Calculated properties

With DFT-PBEsol, we obtain for IrRu3 [P63/mmc] a ρph(300 K) in the ab plane of 7.475 μΩ·cm, a phonon contribution to the c-axis resistivity at 300 K of 5.893 μΩ·cm, an electron-phonon mass enhancement parameter λ of 0.401 and an electron mean free path λ (300 K) of 8.266 nm.
Calculations on AlIn2Zr [I4/mmm] with DFT-r2SCAN yield a ρph(300 K) in the ab plane of 11.57 μΩ·cm, a phonon contribution to the c-axis resistivity at 300 K of 12.01 μΩ·cm, an electron-phonon mass enhancement parameter λ of 0.209 and an electron mean free path λ (300 K) of 15.95 nm.
Calculations on MoWNb [P3m1] with DFT-r2SCAN yield a ρph(300 K) in the ab plane of 4.366 μΩ·cm, a phonon contribution to the c-axis resistivity at 300 K of 4.259 μΩ·cm, an electron-phonon mass enhancement parameter λ of 0.234 and an electron mean free path λ (300 K) of 19.62 nm.
With DFT-r2SCAN, we obtain for CoPdGe2Si2 [R-3m] a ρph(300 K) in the ab plane of 18.79 μΩ·cm, a phonon contribution to the c-axis resistivity at 300 K of 49.92 μΩ·cm, an electron-phonon mass enhancement parameter λ of 0.423 and an electron mean free path λ (300 K) of 8.044 nm.
Calculations on AlPdO2 [R-3m] with DFT-r2SCAN yield a ρph(300 K) in the ab plane of 2.714 μΩ·cm, a phonon contribution to the c-axis resistivity at 300 K of 58.82 μΩ·cm, an electron-phonon mass enhancement parameter λ of 0.065 and an electron mean free path λ (300 K) of 60.04 nm.
Calculations on Ga4N3As [P3m1] with DFT-r2SCAN yield a ρph(300 K) in the ab plane of 24.19 μΩ·cm, a phonon contribution to the c-axis resistivity at 300 K of 42.19 μΩ·cm, an electron-phonon mass enhancement parameter λ of 0.236 and an electron mean free path λ (300 K) of 24.14 nm.
Calculations on NiMoTiHf [P4mm] (using the HfTiMoPd cell parameters) with DFT-r2SCAN yield a ρph(300 K) in the ab plane of 27.79 μΩ·cm, a phonon contribution to the c-axis resistivity at 300 K of 37.72 μΩ·cm, an electron-phonon mass enhancement parameter λ of 0.561 and an electron mean free path λ (300 K) of 4.090 nm.
With DFT-r2SCAN, we obtain for Zn4Pd3Ir [P4/mmm] a ρph(300 K) in the ab plane of 5.895 μΩ·cm, a phonon contribution to the c-axis resistivity at 300 K of 8.014 μΩ·cm, an electron-phonon mass enhancement parameter λ of 0.179 and an electron mean free path λ (300 K) of 25.82 nm.
Calculations on Cu2MgBaSi2 [P-3m1] with DFT-r2SCAN yield a ρph(300 K) in the ab plane of 21.42 μΩ·cm, a phonon contribution to the c-axis resistivity at 300 K of 46.36 μΩ·cm, an electron-phonon mass enhancement parameter λ of 0.566 and an electron mean free path λ (300 K) of 6.239 nm.
Calculations on AuPt2 [I4/mmm] (using the Pt2Pd cell parameters) with DFT-PBEsol yield a ρph(300 K) in the ab plane of 7.167 μΩ·cm, a phonon contribution to the c-axis resistivity at 300 K of 7.801 μΩ·cm, an electron-phonon mass enhancement parameter λ of 0.290 and an electron mean free path λ (300 K) of 10.37 nm.
With DFT-PBEsol, we obtain for CuPdSr2As2 [P-6m2] (remark: doubtful) a ρph(300 K) in the ab plane of 17.60 μΩ·cm, an electron-phonon mass enhancement parameter λ of 0.270 and an electron mean free path λ (300 K) of 10.83 nm.
With DFT-r2SCAN, we obtain for Pd2CoSi6 [P-3m1] (using the CoNi2Si6 cell parameters) a ρph(300 K) in the ab plane of 9.772 μΩ·cm, a phonon contribution to the c-axis resistivity at 300 K of 14.50 μΩ·cm, an electron-phonon mass enhancement parameter λ of 0.249 and an electron mean free path λ (300 K) of 20.79 nm.
With DFT-r2SCAN, we obtain for Ga6HfTi [P4/mmm] (using the ScHfGa6 cell parameters) a ρph(300 K) in the ab plane of 24.10 μΩ·cm, a phonon contribution to the c-axis resistivity at 300 K of 23.48 μΩ·cm, an electron-phonon mass enhancement parameter λ of 0.957 and an electron mean free path λ (300 K) of 4.162 nm.
Calculations on Sc3LiIn3Si2 [P-62m] (on the lattice of Sc3CuIn3Si2) with DFT-PBEsol yield a ρph(300 K) in the ab plane of 31.92 μΩ·cm, a phonon contribution to the c-axis resistivity at 300 K of 39.57 μΩ·cm, an electron-phonon mass enhancement parameter λ of 0.323 and an electron mean free path λ (300 K) of 6.353 nm.
Calculations on fluorite-type CoSi2 [Fm-3m] (-2% uniaxial strain along [111]) with DFT-PBEsol yield a ρph(300 K) in the ab plane of 9.120 μΩ·cm, a phonon contribution to the c-axis resistivity at 300 K of 8.979 μΩ·cm, an electron-phonon mass enhancement parameter λ of 0.383 and an electron mean free path λ (300 K) of 10.80 nm. Experiment gives unstrained CoSi2 (Fm-3m) a resistivity of 15 μΩ cm (single crystal, 298 K, high residual resistivity from defects). Experiment gives unstrained CoSi2 (fluorite, Fm-3m) a resistivity of 15 μΩ cm (298 K, approximate).
Calculations on AuPtNb2 [I4/mmm] with DFT-r2SCAN yield a ρph(300 K) in the ab plane of 13.53 μΩ·cm, a phonon contribution to the c-axis resistivity at 300 K of 14.62 μΩ·cm, an electron-phonon mass enhancement parameter λ of 0.465 and an electron mean free path λ (300 K) of 7.368 nm.
Calculations on Sc2N [P63mc] with DFT-r2SCAN yield a ρph(300 K) in the ab plane of 35.34 μΩ·cm, a phonon contribution to the c-axis resistivity at 300 K of 56.79 μΩ·cm, an electron-phonon mass enhancement parameter λ of 0.318 and an electron mean free path λ (300 K) of 4.317 nm.
Calculations on CdCu2Sr [R-3m] with DFT-r2SCAN yield a ρph(300 K) in the ab plane of 8.307 μΩ·cm, a phonon contribution to the c-axis resistivity at 300 K of 30.18 μΩ·cm, an electron-phonon mass enhancement parameter λ of 0.359 and an electron mean free path λ (300 K) of 11.69 nm.
With DFT-PBEsol, we obtain for Pd3Ta [P63/mmc] a ρph(300 K) in the ab plane of 20.66 μΩ·cm, a phonon contribution to the c-axis resistivity at 300 K of 31.92 μΩ·cm, an electron-phonon mass enhancement parameter λ of 0.310 and an electron mean free path λ (300 K) of 10.29 nm.
Calculations on TiIrCu2 [P4/mmm] with DFT-r2SCAN yield a ρph(300 K) in the ab plane of 25.36 μΩ·cm, a phonon contribution to the c-axis resistivity at 300 K of 69.58 μΩ·cm, an electron-phonon mass enhancement parameter λ of 0.453 and an electron mean free path λ (300 K) of 3.785 nm.
Calculations on ZnCu2AsS4 [I-42m] with DFT-PBEsol (remark: doubtful) yield a ρph(300 K) in the ab plane of 125.8 μΩ·cm, a phonon contribution to the c-axis resistivity at 300 K of 273.5 μΩ·cm, an electron-phonon mass enhancement parameter λ of 0.495 and an electron mean free path λ (300 K) of 2.378 nm.
Calculations on Cu2AgAu3 [P4/mmm] with DFT-r2SCAN yield a ρph(300 K) in the ab plane of 2.831 μΩ·cm, a phonon contribution to the c-axis resistivity at 300 K of 3.768 μΩ·cm, an electron-phonon mass enhancement parameter λ of 0.201 and an electron mean free path λ (300 K) of 29.65 nm.
Calculations on InPdCuLa [R3m] (using the LaPtPdIn cell parameters) with DFT-PBEsol yield a ρph(300 K) in the ab plane of 31.48 μΩ·cm, a phonon contribution to the c-axis resistivity at 300 K of 112.1 μΩ·cm, an electron-phonon mass enhancement parameter λ of 0.827 and an electron mean free path λ (300 K) of 3.277 nm.
With DFT-r2SCAN, we obtain for AgTi [P-3m1] (m/n superlattice, m = 4, n = 4) a ρph(300 K) in the ab plane of 30.02 μΩ·cm, a phonon contribution to the c-axis resistivity at 300 K of 359.1 μΩ·cm, an electron-phonon mass enhancement parameter λ of 0.571 and an electron mean free path λ (300 K) of 5.608 nm.
Calculations on CuPd5 [P-62m] with DFT-PBEsol yield a ρph(300 K) in the ab plane of 27.78 μΩ·cm, a phonon contribution to the c-axis resistivity at 300 K of 34.62 μΩ·cm, an electron-phonon mass enhancement parameter λ of 0.426 and an electron mean free path λ (300 K) of 3.845 nm.
With DFT-r2SCAN, we obtain for ZrSc4 [I4/m] a ρph(300 K) in the ab plane of 119.6 μΩ·cm, a phonon contribution to the c-axis resistivity at 300 K of 84.78 μΩ·cm, an electron-phonon mass enhancement parameter λ of 0.552 and an electron mean free path λ (300 K) of 1.974 nm.
Calculations on AlV2C [R-3m] (using the Ti2AlC cell parameters) with DFT-PBEsol yield a ρph(300 K) in the ab plane of 51.18 μΩ·cm, a phonon contribution to the c-axis resistivity at 300 K of 39.91 μΩ·cm, an electron-phonon mass enhancement parameter λ of 0.499 and an electron mean free path λ (300 K) of 2.919 nm. As measured, unstrained AlV2C (MAX phase) has a resistivity of 25 μΩ cm (300 K, residual resistivity ratio 7.1). As measured, unstrained AlV2C (P63/mmc) has a resistivity of 80 μΩ cm (polycrystal, 295 K, four-probe).
With DFT-PBEsol, we obtain for CuY3 [P4/mmm] a ρph(300 K) in the ab plane of 46.58 μΩ·cm, a phonon contribution to the c-axis resistivity at 300 K of 120.9 μΩ·cm, an electron-phonon mass enhancement parameter λ of 0.662 and an electron mean free path λ (300 K) of 2.457 nm.
With DFT-PBEsol, we obtain for Ti4GePN2 [P-6m2] (using the V4GePN2 cell parameters) a ρph(300 K) in the ab plane of 12.84 μΩ·cm, a phonon contribution to the c-axis resistivity at 300 K of 29.55 μΩ·cm, an electron-phonon mass enhancement parameter λ of 0.271 and an electron mean free path λ (300 K) of 9.932 nm.
With DFT-r2SCAN, we obtain for Ni2La2GeP [P-6m2] a ρph(300 K) in the ab plane of 34.02 μΩ·cm, a phonon contribution to the c-axis resistivity at 300 K of 564.9 μΩ·cm, an electron-phonon mass enhancement parameter λ of 0.364 and an electron mean free path λ (300 K) of 5.714 nm.
Calculations on CuScY [I4mm] with DFT-PBEsol (remark: doubtful) yield a ρph(300 K) in the ab plane of 93.17 μΩ·cm, a phonon contribution to the c-axis resistivity at 300 K of 385.7 μΩ·cm, an electron-phonon mass enhancement parameter λ of 0.868 and an electron mean free path λ (300 K) of 1.340 nm.
Calculations on BaSi2 [I41/amd] with DFT-PBEsol yield a ρph(300 K) in the ab plane of 43.17 μΩ·cm, a phonon contribution to the c-axis resistivity at 300 K of 75.74 μΩ·cm, an electron-phonon mass enhancement parameter λ of 0.413 and an electron mean free path λ (300 K) of 6.122 nm.